Calculated properties

compound  symmetry  system  functional  calculated band gap [eV]  expt.
Pt3Cu  #123  -  HISS  0.00  -
CdPbTeO6  P312  on the lattice of CdSnTeO6  LDA  1.02  -
ordered ZrW0.5Mo0.5  #99  -  HSE  0.00  -
BaAg2SnS4  I222  -3.6% uniaxial strain along [010], other dimensions held  r2SCAN+D3(BJ)  0.77  unstrained BaAg2SnS4 (orthorhombic, I222): band gap = 1.77 eV (single crystal)
Ta3Ir  #223  -  GGA-PBEsol  0.00  band gap = 0 eV (A15, a metal, no gap)
Ca2CuO4  #139  at the lattice parameters of Sr2CuO4  r²SCAN  0.00  -
Sb3GaS4Te2  #8  -  PBEsol+D3(BJ)  0.00  -
ordered In0.5Ga0.5N  #156  -3% strain along the [0001] axis, no transverse cell relaxation  r2SCAN-L  0.58  In0.5Ga0.5N (alloy, wurtzite, P63mc): band gap = 1.75 eV (film, 295 K, optical absorption)
hR24-tungsten triboride  #166  -  HSE03  0.00  -
K4SeTe  R-3m  on the lattice of Rb4SeTe  AM05  1.83  -
indium monotelluride  #160  (0001)-plane biaxial strain: -4.5%  LDA  0.70  unstrained InTe (tetragonal TlSe-type, I4/mcm): band gap = 0.4 eV (77 K, scanning tunnelling spectroscopy)
Ba2HfS4  #139  -2.25% biaxial strain in (001), no Poisson relaxation  r²SCAN  1.13  -
MgCdHgTe3  #44  -  HSE  1.40  -
TiMo3S2Se6  #156  -  r2SCAN+rVV10  0.00  -
MgTeO4  I-4  on the lattice of MgSeO4  GGA-PBEsol  2.91  -
Co2RuSn  #225  -  r2SCAN+rVV10  0.00  -
Ti3Pt2PdGa2Al  #38  -  HSE  0.00  -
Ca2Mn3As2O2  #119  -  vdW-DF  0.00  -
In3P2As  #164  -  LDA  0.00  -
HfSnS3Se  #6  -  GW (G0W0@HSE06)  1.05  -
ordered AlP0.8As0.2  #119  1 GPa  revTPSS  1.47  -
Pd5InSb  #123  -  r²SCAN  0.00  -
Nb3Se2  #139  -  r2SCAN+rVV10  0.00  -
ordered Rb0.5K1.5O  #115  -  HSE  2.92  -